DFT results

formula & space group & system & theory & result & experiment \\
\hline
As$_{2}$S$_{3}$ & - & two-dimensional structure, in the unit cell of As$_{2}$Se$_{3}$ & PBE & electron affinity 4.98 eV & - \\
TiF$_{2}$Br$_{2}$ & Cmmm & +1.6% equibiaxial strain in (010) & MACE-MPA-0+D3(BJ) (machine-learned potential) & energy relative to the unstrained cell 5.422 meV/atom; mean in-plane stress, positive in tension 2.086 GPa & - \\
K2NiF4-type Ca$_{2}$SiO$_{4}$ & I4/mmm & biaxially strained by +2% in the (110) plane, cell otherwise fixed & rigid-ion Morse (force field) & energy relative to the unstrained cell 11.46 meV/atom; mean in-plane stress, positive in tension 7.889 GPa & - \\
T2-MgAl$_{2}$C$_{2}$ & P$\bar{3}$m1 & - & revPBE+D3(BJ) & volume 11.1 Å³ per atom & volume 11.49 Å³/atom (298 K, diffraction) \\
Cd$_{2}$TeSe & P$\bar{4}$m2 & biaxially strained by -3.6% in the (110) plane, cell otherwise fixed & mBJ & calculated band gap 1.71 eV & - \\
NaBaNbBiO6 & F-43m & - & r2SCAN & lattice constant a 8.370 Å; density 6.322 g/cm³; mean distance to the nearest neighbour 2.199 Å & - \\
Y$_{2}$Sc$_{3}$InN$_{6}$ & C2/m & - & PBE & volume 12.8 Å³ per atom & - \\
YScTa2O8 & P2 & - & LDA & energy of formation -3.61 eV per atom & - \\